First-principles data

We ran optB86b-vdW on C (Fd-3m, #227) and found that its V/N is 5.7 A^3/atom. Experimentally, it has a volume of 5.67 Å³/atom (303 K, diffraction). We ran BLYP on ordered Mg₀.₇₅Cd₀.₂₅O (Pm-3m, #221) (biaxial ε_∥ = -1%, (001) plane) and found that its V/N is 11.3 A^3/atom. When tetragonal Mo₂N is calculated with DFT-LDA, the V/N is 11.6 A^3/atom. As measured, Mo2N (I41/amd) has a volume of 11.76 Å³/atom (diffraction). When CdZnSSe (Pmm2) is calculated with PBE+D3, the V/N is 23.7 A^3/atom. We ran MACE-MPA-0 (machine-learned potential) on L11 PtCu (R-3m) and found that its V/N is 14.0 A^3/atom. We ran PBE+D3(BJ) on WTaS₄ (P-3m1, #164) and found that its V/N is 18.1 A^3/atom. When BaScFe₂O₅ (P4/nmm, #129) is calculated with PBE+U, the V/N is 12.9 A^3/atom. When ordered SnS₁.₂₅Se₀.₇₅ (Cm, #8) (under an applied pressure of 1 GPa) is calculated with PBE+D3(BJ), the V/N is 23.1 A^3/atom. We ran GGA-PBE on MoFe₄BSi (Cmc2₁, #36) and found that its V/N is 11.1 A^3/atom. We ran PET-OMat-S (machine-learned potential) on ordered Si₀.₅Ge₀.₅ (P3m1, #156) (+1.2% uniaxial deformation along [11-20]) and found that its V/N is 22.1 A^3/atom. When NiCuSe₂S₂ (P2/m, #10) (+1.5% uniaxial deformation along [001]) is calculated with GGA-PBEsol, the V/N is 16.8 A^3/atom. When ordered PdSe₀.₅Te₀.₅ (P-6m2, #187) (biaxial ε_∥ = -1%, (0001) plane) is calculated with GGA-PBE, the V/N is 20.3 A^3/atom. We ran PET-MAD-S 1.6 (machine-learned potential) on AuAl (Pnma, #62) and found that its V/N is 17.4 A^3/atom. We ran GGA-PBE on GaAs and found that its V/N is 23.7 A^3/atom. In the lab, GaAs (F-43m) shows a volume of 22.59 Å³/atom (diffraction). We ran PET-OMat-S (machine-learned potential) on Pt₃Cd₃Ga₂ (Pmm2, #25) and found that its V/N is 18.7 A^3/atom. We ran GGA-PBEsol on GaAlNSb (Pmm2) and found that its V/N is 18.2 A^3/atom.